First-principles data

ZrMo2O8 (space group C2/c) (-1% uniaxial strain along [100]) was studied in PBEsol, where its static permittivity equals 14.
Within PBEsol, Ni5Al2 (space group R-3m) is found to have an elastic constant C33 of 389.9 GPa, an elastic constant C44 of 59.84 GPa, a Poisson's ratio (Hill average) of 0.366, a longitudinal speed of sound in a polycrystal of 6.018 km/s, a transverse speed of sound in a polycrystal of 2.767 km/s and an elastic Debye temperature of 415.9 K.
Within r2SCAN, Li6YLuP4 (space group C2/m) is found to have an energy of formation of -1.1 eV per atom.
Sc2HfS4 (space group Cmmm) was studied in r2SCAN-L, where its density of states within about 0.2 eV of the Fermi level equals 0.437 states/eV per atom.
Within r2SCAN, Na2NiZnO4 (space group P2/m) (+2.4% uniaxial strain along [100], other dimensions held) (remark: without LO-TO splitting) is found to have a top optical phonon of 558 cm⁻¹.
Within HSE06, LaRu2SiAs (space group I4mm) is found to have a density of states within about 0.2 eV of the Fermi level of 0.330 states/eV per atom, a shear modulus (Hill average) of 93.91 GPa, a Young's modulus (Hill average) of 229.3 GPa, an elastic constant C11 of 295.2 GPa, an elastic constant C12 of 106.6 GPa and an elastic constant C13 of 75.58 GPa.
Within HSEsol, TaGe2 (space group Fddd) (remark: without LO-TO splitting) is found to have a top optical phonon of 288 cm⁻¹.
Within PBEsol, RbMg4P2Bi (space group P4/mmm) is found to have a volume of 27 Å³ per atom.
ordered CdSe0.5Te0.5 (space group P3m1) was studied in r2SCAN+D3(BJ), where its computed band gap equals 0.7 eV.
La3ScO (space group Pm-3m) was studied in LDA, where its density of states within about 0.4 eV of the Fermi level equals 0.951 states/eV per atom.
NbPd6Sn (space group P4/mmm) was studied in MACE-MPA-0 (machine-learned potential) (remark: without LO-TO splitting), where its top optical phonon equals 205 cm⁻¹.
FrFeF6 (space group R-3m) was studied in PBEsol+SOC, where its largest spin moment on one atom equals 2.284 μB and its largest orbital moment on one atom, in size equals 0.007 μB.
Within PBEsol, CdSe (space group Fm-3m) (at 0.5 GPa) (remark: without LO-TO splitting) is found to have a top optical phonon of 103 cm⁻¹. In the lab, CdSe (wurtzite, P63mc) at ambient pressure shows a zone-centre TO phonon of 169.1 cm⁻¹ (A1, Raman).
ordered ZnSn0.5Si0.5N2 (space group Pm) was studied in r2SCAN (remark: doubtful: the gap is so narrow that the bands may be inverted), where its hole mass (harmonic mean over directions) equals 1.045 m_e.
Within MACE-MPA-0 (machine-learned potential), NbNiCo4 (space group F-43m) is found to have a shear modulus (Hill average) of 93.70 GPa, a Young's modulus (Hill average) of 249.0 GPa, an elastic constant C11 of 355.2 GPa, an elastic constant C12 of 186.0 GPa, an elastic constant C44 of 100.3 GPa and a Poisson's ratio (Hill average) of 0.329.
Within PET-OMat-S (machine-learned potential), ordered InAs0.25P0.75 (space group Pm-3m) (+1% uniaxial strain along [110]) is found to have an energy relative to the unstrained cell of 0.503 meV/atom and a uniaxial stress, positive in tension of 0.719 GPa.
Within DD-RSH-CAM, Ba3OTe2 (space group P-3m1) is found to have a computed smallest direct gap of 2.804 eV.
YFe2GeSi (space group I4mm) (+0.75% biaxial strain in the (001) plane) was studied in mBEEF (remark: doubtful: it relaxed to a cell whose proportions differ from the given one's by over 8%), where its density of states within about 0.2 eV of the Fermi level equals 0.306 states/eV per atom, its spin polarisation near the Fermi level equals 5.89 %, its largest spin moment on one atom equals 2.609 μB, its energy relative to the unstrained cell equals 0.711 meV/atom and its mean in-plane stress, positive in tension equals 1.490 GPa.
MgPd2Ag (space group P4/mmm) (on the lattice of MgPd2Zn) was studied in LDA, where its density of states within about 0.2 eV of the Fermi level equals 0.244 states/eV per atom and its mean Fermi velocity equals 10.04 10⁵ m/s.
paramontroseite VO2 (space group Pnma) was studied in HSE06, where its net moment equals 0.3 μB per atom.
Within GW (G0W0 from PBEsol), rock-salt ScSe (space group Fm-3m) (+2% biaxial strain in the (001) plane) is found to have a computed band gap of 0.0 eV.
Within r2SCAN, CdTe (-0.8% uniaxial strain along [110]) (remark: without LO-TO splitting) is found to have a top optical phonon of 137 cm⁻¹. When unstrained CdTe (F-43m) is measured, the highest zone-centre phonon is 141 cm⁻¹ (Raman scattering).
antiperovskite Ca3SnO (space group Pm-3m) was studied in v2-sregTM, where its computed band gap equals 0.0 eV.
Rb2NaAgTiSe4 (space group C222) was studied in HISS, where its computed band gap equals 2.6 eV.